{"compound": "rhombohedral Ag₂MoO₆Re", "space_group": "R3̄", "method": "MACE-MPA-0 (machine-learned potential)", "remark": "without LO-TO splitting", "top optical phonon [cm⁻¹]": 643}
{"compound": "orthorhombic FeNi₂Pd", "space_group": "Pmm2", "method": "PET-OMat-S (machine-learned potential)", "volume [Å³ per atom]": 12.3}
{"compound": "trigonal Ge₂SbScTe₅", "space_group": "P3m1", "system": "biaxial ε_∥ = -1%, (0001) plane", "method": "rev-vdW-DF2", "volume [Å³ per atom]": 28.8}
{"compound": "Cs2GeCl6", "space_group": "Fm-3m", "method": "DFT-PBE", "computed band gap [eV]": 2.22}
{"compound": "monoclinic Ga₂Pd₃Sn₂", "space_group": "Cm", "method": "DFT (LDA)", "remark": "doubtful: it includes the strain energy of another functional's geometry", "energy of formation [eV per atom]": -0.44}
{"compound": "LiAlO2", "space_group": "P41212", "system": "-0.5% biaxial strain in the (001) plane", "method": "DFT-PBEsol", "hole mass (harmonic mean over directions) [m_e]": 2.485, "energy relative to the unstrained cell [meV/atom]": 0.332, "mean in-plane stress, positive in tension [GPa]": -0.737}
{"compound": "Sn4GePb7", "space_group": "Cm", "method": "r2SCAN+rVV10", "density of states within about 0.4 eV of the Fermi level [states/eV per atom]": 0.221}
{"compound": "gupeiite (triiron silicide)", "method": "SCAN", "computed band gap [eV]": 0.00, "observed": "band gap = 0 eV (metallic, no gap)"}
{"compound": "monoclinic Al₇As₂N₂P₃", "space_group": "Cm", "system": "at 3 GPa", "method": "PET-MAD-S 1.6+D3(BJ) (machine-learned potential)", "volume [Å³ per atom]": 16.8}
{"compound": "Ruddlesden-Popper Ba2ZrO4", "space_group": "I4/mmm", "system": "-3% uniaxial strain along [110]", "method": "DFT-PBE", "volume [Å³ per atom]": 17.1, "observed": "unstrained Ba2ZrO4 (I4/mmm): volume = 17.16 Å³/atom (diffraction)"}
{"compound": "tetragonal distrontium iridium tetroxide (Sr₂IrO₄)", "space_group": "I4/mmm", "system": "lattice parameters set to Sr₂HfO₄ values", "method": "DFT (LDA)", "net moment [μB per atom]": 0.00, "observed": "unstrained Sr2IrO4 (I41/acd): saturation moment per atom = 0.02 μB (weak ferromagnetic moment from spin canting, approximate)"}
{"compound": "orthorhombic BrGePPb", "space_group": "Pmn2₁", "system": "biaxial ε_∥ = -2%, (010) plane", "method": "rev-vdW-DF2", "longest distance from P to its first shell of neighbours [Å]": 2.423, "strain normal to the (010) plane [%]": 1.744}
{"compound": "monoclinic Al₇Co₂Ni₅", "space_group": "P2/m", "system": "biaxial ε_∥ = +1.2%, (010) plane", "method": "MACE-MPA-0 (machine-learned potential)", "energy relative to the unstrained cell [meV/atom]": 2.122, "mean in-plane stress, positive in tension [GPa]": 2.386}
{"compound": "rhombohedral C₅Hf₄Ta", "space_group": "R3̄m", "method": "DFT-PBE", "density of states within about 0.2 eV of the Fermi level [states/eV per atom]": 0.209}
{"compound": "cubic perovskite strontium cobaltate", "system": "biaxial ε_∥ = +1%, (001) plane", "method": "PET-OMat-S (machine-learned potential)", "volume [Å³ per atom]": 11.6, "observed": "unstrained SrCoO3 (Pm-3m): volume = 11.23 Å³/atom (diffraction)"}
{"compound": "monoclinic CN₂Ti₂V", "space_group": "C2/m", "system": "biaxial ε_∥ = -1%, (100) plane", "method": "GFN1-xTB (tight binding)", "energy relative to the unstrained cell [meV/atom]": 2.003, "mean in-plane stress, positive in tension [GPa]": -4.319}
{"compound": "tetragonal ordered Sn₀.₅Ge₀.₅O₂", "space_group": "P4̄2₁m", "system": "+4.5% shear deformation between [001] and [110]", "method": "SevenNet-l3i5 (machine-learned potential)", "energy relative to the unstrained cell [meV/atom]": 7.080, "shear stress [GPa]": 4.518}
{"compound": "PtNiSi2", "space_group": "P21", "system": "+2% biaxial strain in the (001) plane", "method": "DFT-PBE", "remark": "doubtful", "energy relative to the unstrained cell [meV/atom]": 5.612}
{"compound": "rhombohedral CoFe", "space_group": "R3̄m", "method": "WC", "net moment [μB per atom]": 2.05, "observed": "CoFe (CuZn type, Pm-3m): saturation moment per atom = 2.35 μB (0 K, ordered state)"}
{"compound": "trigonal ordered Ga₀.₂₅Al₀.₇₅N", "space_group": "P3m1", "system": "+1.6% axial strain along [0001] at fixed cross-section", "method": "WC", "energy relative to the unstrained cell [meV/atom]": 3.175, "uniaxial stress, positive in tension [GPa]": 5.834}
{"compound": "cubic scandium mononitride", "method": "PBE+SOC", "bulk modulus [GPa]": 200, "observed": "bulk modulus = 221 GPa (powder, synchrotron XRD in a diamond anvil cell to 53.9 GPa)"}
{"compound": "monoclinic AlLa₂LuO₆", "space_group": "C2/m", "method": "DFT-PBEsol", "hole mass (harmonic mean over directions) [m_e]": 1.357}
{"compound": "Sc3AlN4", "space_group": "R-3m", "system": "-2.4% uniaxial strain along [0001]", "method": "PET-MAD-S 1.6+D3(BJ) (machine-learned potential)", "volume [Å³ per atom]": 10.2}
{"compound": "rhombohedral BiFe₂O₆Ti", "space_group": "R3", "system": "uniaxial [11̄00] strain of +2.4%", "method": "DFT-PBEsol", "remark": "not the ground state", "computed band gap [eV]": 0.00}
{"compound": "monoclinic LuO₇ScSi₂", "space_group": "C2", "system": "at 8 GPa", "method": "DFT-r2SCAN", "lattice constant a [Å]": 6.595, "lattice constant b [Å]": 8.436, "lattice constant c [Å]": 4.626, "density [g/cm³]": 5.107, "mean distance to the nearest neighbour [Å]": 1.705, "shortest distance from Lu to its first shell of neighbours [Å]": 2.157}
{"compound": "copper (Cu)", "method": "AM05", "density of states within about 0.2 eV of the Fermi level [states/eV per atom]": 0.302}
{"compound": "monoclinic ordered Si₀.₅Ge₀.₂₅Sn₀.₂₅", "space_group": "Cm", "system": "biaxial ε_∥ = -1%, (001) plane", "method": "DFT-PBE", "density of states within about 0.4 eV of the Fermi level [states/eV per atom]": 0.092, "energy relative to the unstrained cell [meV/atom]": 2.368, "mean in-plane stress, positive in tension [GPa]": -1.544}
{"compound": "Mg2Cd2HgS5", "space_group": "R3m", "system": "-2.25% uniaxial strain along [0001]", "method": "DFT-HSE06", "computed smallest direct gap [eV]": 1.974}
{"compound": "tetragonal lithium iodide (LiI)", "space_group": "I4/mmm", "method": "rev-vdW-DF2", "remark": "without LO-TO splitting", "top optical phonon [cm⁻¹]": 249, "observed": "LiI (Fm-3m): highest zone-centre phonon = 144 cm⁻¹ (film, far-infrared transmission)"}
{"compound": "orthorhombic HfO₈Ti₂Zr", "space_group": "C222", "system": "uniaxial [010] strain of +1.5%", "method": "mBJ", "computed smallest direct gap [eV]": 3.210}
{"compound": "Li2MgMnPd4", "space_group": "R-3m", "system": "-3.6% biaxial strain in the (0001) plane, other dimensions held", "method": "PET-OMat-S (machine-learned potential)", "energy relative to the unstrained cell [meV/atom]": 29.00, "mean in-plane stress, positive in tension [GPa]": -9.692}
{"compound": "tetragonal CoFe₂Ni", "space_group": "P4/mmm", "method": "EAM (force field)", "lowest optical phonon at the zone centre (negative if imaginary) [cm⁻¹]": 194.6}